DFT results

When CsVS3 [C222_1] is calculated with M06-SX, the calculated smallest direct gap is 0.519 eV. When Ba2PdH4 [I4/mmm] is calculated with HSE06, the calculated smallest direct gap is 2.396 eV. When Y2ScAg3O6 [C2/m] is calculated with DD-r2SCANH, the calculated smallest direct gap is 4.393 eV. Experimentally, CdSnO3 (Pnma) has a band gap of 3.0 eV (powder). We ran HSE06 on CdSnO3 [P2_1/m] and found that its calculated smallest direct gap is 2.440 eV.